{"compound": "Ca1 O6 S1 Zn2", "space_group": "R-3, no. 148", "method": "GGA-PBEsol", "atomic volume [A^3/atom]": 11}
{"compound": "Hg4 S1 Se2 Te1", "space_group": "C2/m, no. 12", "method": "r²SCAN+SOC", "E_f [eV/atom]": -0.1}
{"compound": "intermetallic Fe7Ga", "space_group": "Fm-3m, no. 225", "method": "GGA-PBEsol", "remark": "doubtful: the cell isn't fully relaxed", "B0 [GPa]": 81}
{"compound": "Al2 As2 Cs2 S1", "space_group": "C2/m, no. 12", "method": "DFT-LDA", "hole effective mass (harmonic mean over directions) [m0]": 0.478}
{"compound": "intermetallic Y2CuIn", "space_group": "P4/mmm, no. 123", "method": "GGA-PBEsol", "remark": "without LO-TO splitting", "highest phonon wavenumber at q = 0 (without LO–TO splitting) [1/cm]": 157}
{"compound": "L12 Ni3Ga", "method": "DFT-LDA", "N(E) within ~0.2 eV of EF [states/eV per atom]": 1.088, "mean Fermi velocity ⟨vF⟩ [10⁵ m/s]": 2.167, "spin polarisation near the Fermi level [%]": -25.47, "maximum local spin moment [μ_B]": 0.216}
{"compound": "Ba3SrBi2O", "space_group": "Immm", "method": "r²SCAN+rVV10", "remark": "doubtful: the cell and its end members may not have kept one structure", "mixing energy relative to Ba4Bi2O and Sr4Bi2O in the I4/mmm structure [meV atom⁻¹]": -15.03}
{"compound": "Ba2PdH4 (barium palladium hydride)", "space_group": "I4/mmm, no. 139", "method": "GGA-PBEsol", "calculated Eg (direct) [eV]": 1.657}
{"compound": "Ba3 O8 Sb2", "space_group": "R-3m, no. 166", "system": "under biaxial strain of +2.4% in the (0001) plane, other dimensions fixed", "method": "r²SCAN", "minimum optical phonon frequency ω_min at the Γ point (imaginary modes negative) [1/cm]": -52.30}
{"compound": "Gd2BiO2 (gadolinium bismuth oxide)", "space_group": "I4/mmm, no. 139", "system": "+0.5% uniaxial strain parallel to [001]", "method": "PBEsol+U", "calculated energy band gap [eV]": 0.0}
{"compound": "intermetallic MnAl", "space_group": "Cmcm, no. 63", "method": "HSE", "calculated energy band gap [eV]": 0.0}
{"compound": "GaCuO2 (gallium copper oxide)", "space_group": "C2/m, no. 12", "method": "GGA-PBEsol", "remark": "doubtful: it relaxed to a cell whose proportions differ from the given one's by over 8%", "average κL at 300 K [W/(m·K)]": 30.35, "lattice thermal conductivity perpendicular to the c axis at 300 K [W/(m·K)]": 23.14, "c-axis component of the lattice thermal conductivity tensor at 300 K [W/(m·K)]": 44.77, "average lattice thermal conductivity of the isotopically pure crystal at 300 K [W/(m·K)]": 30.98}
{"compound": "Ca1 Fe2 Ge4 Ir2 Sr1", "space_group": "C222, no. 21", "method": "PET-OMat-S (machine-learned potential)", "atomic volume [A^3/atom]": 18}
{"compound": "LaCuSnS3 (lanthanum copper tin sulfide)", "space_group": "P2_1/m, no. 11", "system": "+1% equibiaxial strain in (001)", "method": "vdW-DF-cx", "energy relative to the unstrained structure [meV atom⁻¹]": 0.849, "average in-plane normal stress (+ tensile, − compressive) [GPa]": 0.594}
{"compound": "MgMn2Se2Te", "space_group": "Imm2", "system": "on the lattice of MgZn2Se2Te", "method": "PET-OMat-S (machine-learned potential)", "minimum optical phonon frequency ω_min at the Γ point (imaginary modes negative) [1/cm]": 44.69}
{"compound": "ScTeBr", "space_group": "C2/m", "method": "r²SCAN+D3(BJ)", "E_f [eV/atom]": -1.6}
{"compound": "B1 AlN", "system": "+2.4% equibiaxial strain in (001)", "method": "PET-OMat-S (machine-learned potential)", "atomic volume [A^3/atom]": 9, "experiment": "unstrained AlN (P63mc): volume = 10.43 Å³/atom (diffraction)"}
{"compound": "Cs2 Ni4 S1 Se3", "space_group": "Amm2, no. 38", "method": "SevenNet-l3i5 (machine-learned potential)", "remark": "doubtful: it relaxed to a cell whose proportions differ from the given one's by over 8%", "atomic volume [A^3/atom]": 23}
{"compound": "intermetallic Ti2NbZn", "space_group": "I4/mmm, no. 139", "method": "PET-OMat-S (machine-learned potential)", "remark": "without LO-TO splitting", "highest phonon wavenumber at q = 0 (without LO–TO splitting) [1/cm]": 268}
{"compound": "V2O5 (vanadium oxide)", "space_group": "P-1, no. 2", "system": "under uniaxial strain of +2% in the [100] direction, other dimensions fixed", "method": "HSE06+D3(BJ)", "minimum optical phonon frequency ω_min at the Γ point (imaginary modes negative) [1/cm]": 75.99}
{"compound": "BeH2 (beryllium hydride)", "space_group": "I-42d, no. 122", "system": "under uniaxial strain of -3.6% in the [100] direction, other dimensions fixed", "method": "GW (G0W0@HSE06)", "calculated energy band gap [eV]": 7.6}
{"compound": "TbFCl2", "space_group": "C2/c", "method": "TASK", "maximum local spin moment [μ_B]": 5.805}
{"compound": "Co3InN", "space_group": "Pm-3m", "method": "GGA-PBEsol", "magnetization M [Bohr magnetons per atom]": 0.5}
{"compound": "intermetallic TaNb", "space_group": "Fd-3m, no. 227", "method": "HSE", "N(E) within ~0.2 eV of EF [states/eV per atom]": 1.146, "mean Fermi velocity ⟨vF⟩ [10⁵ m/s]": 6.758}